Computed values

HSE predicts that SrLaPrCo2ThO8 in Pma2 (remark: 4f moments left out) has a net magnetic moment μ of 0.0 μB/atom.
BEEF-vdW, on RPBE's structures predicts that a (001)-oriented surface of tetragonal Hf$_4$AuH$_3$ in P$\bar{4}$m2 (slab: large) has a BEEF-vdW hydrogen adsorption energy E$_{ads}$ of 0.42 eV, a BEEF-vdW sulfur adsorption energy E$_{ads}$ of -0.91 eV and a BEEF-vdW adsorption energy difference (H minus S) of 1.33 eV.
r²SCAN gives rhombohedral NiHg$_3$Pb in R$\bar{3}$m an E$_f$ of 0.1 eV/atom.
r²SCAN predicts that rhombohedral RuIr in R$\bar{3}$m has a cell volume per atom of 14 Å^3/atom.
r2SCAN+rVV10 predicts that a (01$\bar{1}$1)-oriented surface of rhombohedral PtOsP$_8$F$_{24}$ in R3m (remark: may be polar) has a surface energy γ of 0.1 J m-2.
r2SCAN+U+rVV10 predicts that monoclinic Cu$_2$(HCO$_3$)(NO$_3$)$_3$ in P2$_1$ has a cell volume per atom of 12 Å^3/atom.
HSE gives AgCrSe2 in R3m a theoretical energy gap of 1.2 eV. Experimentally, it has a band gap of 0.5 eV (ordered layered phase, single crystal, optical conductivity from reflectivity).
HSE predicts that brownmillerite Sr$_2$In$_2$O$_5$ has a theoretical E$_g$^dir of 2.31 eV and a theoretical band gap with SOC of 2.31 eV.
r²SCAN gives orthorhombic SrSF in Cmce a ρ$_{calc}$ of 3.82 g cm⁻³, a decomposition energy (negative if stable) of 13 meV per atom and a cohesion energy of 4.79 eV/atom.
r²SCAN predicts that Rb3Cr7O12 in C2/m has an E$_f$ of -2.3 eV/atom.
r²SCAN gives apatite-type Sr$_5$(PO$_4$)$_3$Cl a cell volume per atom of 15 Å^3/atom. As measured, it has a volume of 14.44 Å³/atom (diffraction).
HSE gives rhombohedral Mg$_6$CoO$_7$ in R$\bar{3}$ a theoretical E$_g$^dir of 4.63 eV, a ρ$_{calc}$ of 4.03 g cm⁻³ and a decomposition energy (negative if stable) of 3 meV per atom.
r²SCAN predicts that cubic KBiO$_3$ in Pn$\bar{3}$ has an E$_f$ of -1.3 eV/atom.
r²SCAN gives monoclinic Rb$_2$Ti$_2$O$_5$ in C2/m a ρ$_{calc}$ of 3.85 g cm⁻³, a decomposition energy (negative if stable) of -12 meV per atom and a cohesion energy of 5.69 eV/atom.
r²SCAN gives VNi in Pmm2 a ρ$_{calc}$ of 7.65 g cm⁻³, a decomposition energy (negative if stable) of 91 meV per atom, a cohesion energy of 4.78 eV/atom and a total DOS at the Fermi energy of 0.81 per eV per atom.
r²SCAN gives SrYSc4Ga2Si2S2 in Pmmn a cell volume per atom of 21 Å^3/atom.
HSE gives MgNiInTaO6 in R3 a theoretical E$_g$^dir of 4.86 eV.
r2SCAN+rVV10, against HSE06's band edges gives interstitial H in CdZn2BeTe4 in Pmn21 a donor CTL below the CB minimum of 1.69 eV, an E$_A$ − E$_V$ of 0.85 eV, an energy separation between the deepest defect level and the nearest band edge of 0.85 eV and an E$_f$(H_i⁺, E$_F$ = E$_{VBM}$) of 1.26 eV.
HSE gives trigonal Mg$_6$Al$_2$O$_9$ in P$\bar{3}$1m a theoretical E$_g$^dir of 6.69 eV.
r2SCAN+rVV10 gives monoclinic Ti$_2$VO$_6$ in C2/m a net magnetic moment μ of 0.0 μB/atom.
HSE predicts that orthorhombic CsAgF$_4$ in Cmc2$_1$ has a theoretical energy gap of 3.9 eV.
r²SCAN gives a (10$\bar{1}$)-oriented surface of monoclinic NaLi$_3$Rh$_2$O$_6$ in C2/m a surface energy γ of 1.0 J m-2.
r2SCAN+U predicts that monoclinic TiVO$_4$ in P2/m has a modulus of rigidity (G) of 58 GPa and a Young's modulus of 158 GPa.
BEEF-vdW against the same mixture relaxed again predicts that BaFeO4 in Pnma (compare: mixture) has an E(compound) − E(competing-phase mixture) in BEEF-vdW of -137 meV per atom.
r2SCAN+rVV10 gives the (10-1) surface of PbLa3Sb4Se4S8 in P1 a surface energy γ of 0.4 J m-2.
RPA, on RPBE's structures predicts that a (111)-oriented surface of tetragonal Pd$_2$AuHg in P4/mmm (sites: 1) has a ΔE$_{ads}$ of OH at the RPA level of 0.80 eV.
r²SCAN predicts that monoclinic Ti$_8$CN$_2$ in C2/m has a theoretical energy gap of 0.0 eV.
r²SCAN gives ErCo₃Si₂ in C2/m (remark: 4f moments left out) a maximum on-site magnetic moment of 1.25 Bohr magnetons, a μ$_{0M}$ of 0.00 T and an abs(P(E$_F$)) of 0.00 %.
r²SCAN predicts that trigonal Ga$_2$Al$_4$O$_9$ in P3c1 has a cell volume per atom of 9 Å^3/atom.
r²SCAN predicts that tetragonal TiW$_2$O$_6$ in P4$_2$/mnm has a ρ$_{calc}$ of 8.69 g cm⁻³, a decomposition energy (negative if stable) of 61 meV per atom, a cohesion energy of 6.63 eV/atom and a total DOS at the Fermi energy of 0.32 per eV per atom.
HSE06+D3 gives rhombohedral ordered GaTe$_{0.5}$Se$_{0.5}$ in R3m a theoretical energy gap of 1.1 eV. When GaTe0.5Se0.5 (alloy, monoclinic, C2/m) is measured, the band gap is 1.8 eV (nanostructure, photoluminescence).
r²SCAN predicts that cubic Sc$_2$OsGa in Fm$\bar{3}$m has a theoretical energy gap of 0.0 eV.